Within PET-OMAD-S (machine-learned potential), NaScRuH6 (space group F-43m) (remark: without LO-TO splitting) is found to have a highest zone-center phonon frequency of 1891 cm-1.
WGa (space group Cmcm, #63) was studied in r²SCAN, where its volume equals 15.1 Å³/atom.
Within rev-vdW-DF2, Sb2Se2Te (space group R-3m, #166) (under uniaxial strain of -1% in the [0001] direction) is found to have a mean transverse strain of 0.245 %.
Mg2ZnN2 (space group I4/mmm, #139) (under uniaxial strain of -2% in the [100] direction) was studied in PBEsol, where its energy relative to the unstrained cell equals 3.820 meV/atom and its uniaxial stress, positive in tension equals -5.124 GPa.
Within HSE06, PtIrGe2 (space group Pmc21, #26) is found to have a density of states within about 0.2 eV of the Fermi level of 0.113 states/eV per atom.
Within PBEsol, Zr2AuGa (space group Pmm2, #25) is found to have a lowest optical phonon at the zone centre (negative if imaginary) of 60.10 cm⁻¹.
Within optB88-vdW, Sn2Ge3SeTe4 (space group R3m) (-1.6% biaxial strain in the (11-20) plane) is found to have a calculated smallest direct gap of 0.451 eV.
Within r²SCAN, magnesium boron nitride (Mg3BN3) (space group P63/mmc, #194) ((11-20) biaxial strain, ε = +0.5%) is found to have an energy relative to the unstrained cell of 0.327 meV/atom and a mean in-plane stress, positive in tension of 0.997 GPa.
Rb2TlTaSe4 (space group I-42m) was studied in rev-vdW-DF2, where its formation energy equals -0.97 eV/atom.
Within LDA, YSn3Sb4 (space group Pm-3m, #221) (remark: doubtful: the cell and its end members may not have kept one structure) is found to have an energy of mixing from SnSb and YSb in the Fm-3m structure of 103.0 meV/atom.
Within HSE06, HfTa3Si2 (space group Fmm2, #42) is found to have a volume of 16.5 Å³/atom.
Within r²SCAN, RbLi2YCl6 (space group R-3, #148) (under an applied pressure of 2 GPa) is found to have a static dielectric constant of 6.6.
Rb3Li2I5 (space group Imm2, #44) (at the lattice parameters of Cs3Li2I5) was studied in PBEsol, where its lowest optical phonon at the zone centre (negative if imaginary) equals 15.65 cm⁻¹, its mean electronic relative permittivity equals 3.261 and its long-wavelength refractive index (mean over directions) equals 1.806.
Within HSEsol, NaAlHfO4 (space group I-4) (on the lattice of NaAlVO4) is found to have a calculated band gap of 6.04 eV.
Mg2AgZn2Hg (space group C2/m, #12) ((001) biaxial strain, ε = +1.5%) was studied in r²SCAN, where its volume equals 18.6 Å³/atom.
RbAuC2 (space group P4/mmm) was studied in HSE06, where its calculated band gap equals 2.90 eV.
Ga3Al3TeSe2S3 (space group P31m, #157) ((0001) biaxial strain, ε = -2%) was studied in HSE06+D3(BJ), where its calculated band gap equals 1.73 eV.
Hf2Ga (space group I4/mcm, #140) was studied in PBEsol, where its volume equals 19.1 Å³/atom. When Hf2Ga (I4/mcm) is measured, the volume is 19.74 Å³/atom (diffraction).
MgY2Al (space group Fm-3m, #225) was studied in r²SCAN, where its phonon-limited resistivity at 300 K equals 30.5 μΩ cm.
Within r²SCAN, V5Pd (space group Cmmm, #65) (under an applied pressure of 3 GPa) (remark: without LO-TO splitting) is found to have a highest zone-center phonon frequency of 298 cm-1.
RuCo3Ni2 (space group P3m1, #156) was studied in LDA (VWN), where its net magnetic moment equals 0.94 μB/atom.
Within HSE03, In3Ga2Al2P7 (space group R3m, #160) is found to have a calculated smallest direct gap of 1.759 eV.
AuSiAs (space group R3m, #160) (under uniaxial strain of +3% in the [11-20] direction) was studied in r²SCAN, where its mean transverse strain equals -0.434 %.
Within TASK, Sr2CdMoO6 (space group I4/m, #87) is found to have a calculated band gap of 3.19 eV.
Within LDA, As4S3O (space group P1, #1) ((001) biaxial strain, ε = -1.5%) is found to have a volume of 19.5 Å³/atom.
ZnAu3 (space group Pm-3m, #221) was studied in LDA, where its bulk modulus equals 176 GPa.
Within r2SCAN+D3(BJ)-ATM, calcium molybdate (CaMoO4) (space group P2/c, #13) is found to have a lowest optical phonon at the zone centre (negative if imaginary) of 79.47 cm⁻¹, a mean electronic relative permittivity of 3.924 and a long-wavelength refractive index (mean over directions) of 1.981. Experiment gives CaMoO4 (powellite, I41/a) a refractive index of 2.
Ti2CN4 (space group P-3m1) was studied in PBE0, where its calculated smallest direct gap equals 3.333 eV.
vanadium pentasulfide (V2S5) (space group P21/m, #11) ((001) biaxial strain, ε = +0.5%) was studied in LDA, where its energy relative to the unstrained cell equals 0.381 meV/atom and its mean in-plane stress, positive in tension equals 0.655 GPa.
BSi2P (space group I-42d, #122) (under an applied pressure of 6 GPa) was studied in r²SCAN, where its lowest optical phonon at the zone centre (negative if imaginary) equals 212.1 cm⁻¹.
Within rVV10, titanium trisulfide (TiS3) (space group Cmcm, #63) ((010) biaxial strain, ε = +0.75%) is found to have a lowest optical phonon at the zone centre (negative if imaginary) of 64.37 cm⁻¹.
Within PBEsol, Ni2In3 (space group P-3m1, #164) (uniaxial [11-20] strain of +1.6%, laterally clamped) is found to have a lowest optical phonon at the zone centre (negative if imaginary) of 107.0 cm⁻¹.